{"compound": "tetragonal Au1 Ga1 Te2", "space_group": "I-42d, tetragonal", "method": "AM05", "computed E_gap [eV]": 0.0}
{"compound": "Ba2InO3F", "space_group": "P4/nmm", "system": "-2% biaxial strain in the (001) plane", "method": "DD-PBE0", "computed E_gap [eV]": 4.7, "experiment": "unstrained Ba2InO3F (P4/nmm): band gap 4.28 eV (powder, diffuse reflectance)"}
{"compound": "triclinic Al1 Cu2 In1 S3 Se1", "space_group": "P1, triclinic", "method": "HSE06", "computed E_gap [eV]": 1.9}
{"compound": "trigonal Hf1 S2 Se4 Zr2", "space_group": "P3m1, trigonal", "system": "under biaxial strain of +1.5% in the (0001) plane, other dimensions fixed", "method": "HSE06+D3(BJ)", "computed E_gap [eV]": 1.0}
{"compound": "tetragonal Ag1 Ga1 Hg2 Te4", "space_group": "I-42m, tetragonal", "system": "+1.2% isotropic strain within the (001) plane", "method": "HSEsol", "computed E_gap [eV]": 0.5}
{"compound": "cubic Cu3 S4 Zr1", "space_group": "P-43m, cubic", "method": "SOGGA", "computed E_gap [eV]": 0.0}
{"compound": "Ga4As2PSb", "space_group": "I-4", "method": "HSE06", "computed E_gap [eV]": 1.2}
{"compound": "orthorhombic F4 La1 Lu3 O4", "space_group": "Imm2, orthorhombic", "method": "DD-PBE0+SOC", "computed E_gap [eV]": 5.2}
{"compound": "monoclinic Cl1 N3 Sn1", "space_group": "P21/m, monoclinic", "method": "PBEsol", "computed E_gap [eV]": 2.2}
{"compound": "cubic Ge1 Mn1 Rh1 Ti1", "space_group": "F-43m, cubic", "method": "HISS", "computed E_gap [eV]": 1.2}
{"compound": "orthorhombic La1 Pr1 Pt10", "space_group": "Immm, orthorhombic", "method": "PBEsol", "computed E_gap [eV]": 0.0}
{"compound": "monoclinic Hf2 N6 Ti3 Zr1", "space_group": "C2/m, monoclinic", "system": "+1.6% axial strain in the [100] direction", "method": "HSE06", "computed E_gap [eV]": 0.0}